First-principles data

Calculations on FeMo3O6 (space group Pc, no. 7) (start: HSE06) with G₀W₀@HSE06 yield a G0W0 quasiparticle band gap with an HSE06 starting point of 1.56 eV, a minimum spin-conserving direct band gap (HSE06+G0W0) of 1.59 eV, a splitting between majority- and minority-spin conduction band edges in HSE06-based G0W0 of 1.10 eV and a valence band edge spin splitting (HSE06+G0W0) of 0.17 eV.
With r2SCAN+U+rVV10, we obtain for infinite-layer SrCuO2 (space group P4/mmm) an E_form of -2.00 eV/atom.
With r2SCAN+rVV10, we obtain for magnesium sulphide (space group F-43m, no. 216) a volume per atom of 22.5 Å³/atom. As measured, MgS (Fm-3m) has a volume of 17.61 Å³/atom (diffraction).
With r2SCANh, we obtain for KBaZnInO4 (space group I-4, no. 82) a calculated minimum vertical gap between the valence and conduction bands of 3.13 eV, a calculated band-gap energy (incl. SOC) of 3.13 eV, a density ρ of 5.29 g/cm3 and an energy above the lowest-energy combination of other phases of 99 meV/atom.
Calculations on Nb3TcO10 (space group I4/mmm) with r2SCAN yield a volume per atom of 13.8 Å³/atom.
Calculations on Ti3BO (space group Pnma, no. 62) with PBEsol yield a volume per atom of 11.2 Å³/atom.
With r2SCAN, we obtain for In4C4PH12ClF12 (space group Cm, no. 8) a bulk modulus B of 61 GPa.
Calculations on GdTaN2 (space group P63/mmc, no. 194) with r2SCAN yield a volume per atom of 12.3 Å³/atom.
With r2SCAN, we obtain for CuSc3O5 (space group Pm, no. 6) an E_form of -3.23 eV/atom.
With r2SCAN, we obtain for Fe4Ge3 (space group P-3m1, no. 164) a density ρ of 7.16 g/cm3, an energy above the lowest-energy combination of other phases of 99 meV/atom, an E_coh of 4.29 eV/atom and an electronic density of states at the Fermi level N(EF) of 0.23 per eV per atom.
Calculations on orthorhombic lanthanum titanium trioxide (transition: Néel) with HSE06 fit to orders yield a MFA antiferromagnetic ordering temperature T_N by total-energy mapping with the HSE06 hybrid functional of 47 K, a θCW (HSE06, fit to magnetic configurations) of -35 K, a width of the magnon spectrum from mapping HSE06 energies of magnetic orders onto a spin model of 27 meV and a spin-wave velocity vsw from exchange constants fitted to magnetic orders in HSE06 of 13.9 km s⁻¹.
With r2SCAN, we obtain for Zn3PtO5 (space group Pmn21, no. 31) a density ρ of 7.20 g/cm3 and an E_coh of 3.96 eV/atom.
Calculations on TiMo2In (space group P4mm) with r2SCAN yield an E_form of -0.08 eV/atom.
Calculations on Mg5VO6 (space group P4/mmm, no. 123) with r2SCAN+U yield a stabilisation energy of spiral magnetic order with respect to the lowest-energy collinear order of 0.0 meV per magnetic atom, an angle away from parallel or antiparallel alignment for the spiral's nearest rotating spins of 0.00 deg and a twist rate of the spin spiral of 0 ° per nm.
Calculations on Li2Cu2O3 (space group P2/m, no. 10) with r2SCAN yield an E_form of -1.29 eV/atom.
Calculations on WGa9 (space group C2/m) with r2SCAN yield an E_form of 0.00 eV/atom.
With r2SCAN, we obtain for K3BaNb2Mo2O12 (space group Fdd2, no. 43) a density ρ of 5.38 g/cm3, an energy above the lowest-energy combination of other phases of 10 meV/atom, an E_coh of 5.75 eV/atom and an electronic density of states at the Fermi level N(EF) of 0.06 per eV per atom.
Calculations on kesterite CZGS (space group I-4, no. 82) with AFQMC on cohesion (against r2SCAN) yield a cohesive energy correction ΔE_coh from AFQMC of 0.00 eV/atom.
With r2SCAN, we obtain for Pd2C (space group Cmcm) an E_form of 0.10 eV/atom.
With r2SCAN, we obtain for half-Heusler MnCoSb (space group F-43m) a volume per atom of 16.7 Å³/atom.
With r2SCAN, we obtain for Ba2PtSiO6 (space group P212121, no. 19) a density ρ of 6.57 g/cm3, an energy above the lowest-energy combination of other phases of 35 meV/atom and an E_coh of 5.60 eV/atom.
Calculations on Zn2TcO4 (space group C2221, no. 20) with r2SCAN yield a volume per atom of 10.9 Å³/atom.
With HSE06, we obtain for SrZrAs2 (space group R-3m, no. 166) a calculated electronic band gap of 0.00 eV.
Calculations on Co3CuBeSi3 (space group R3) with r2SCAN yield a density ρ of 6.60 g/cm3, an energy above the lowest-energy combination of other phases of 97 meV/atom, an E_coh of 4.79 eV/atom and an electronic density of states at the Fermi level N(EF) of 0.19 per eV per atom.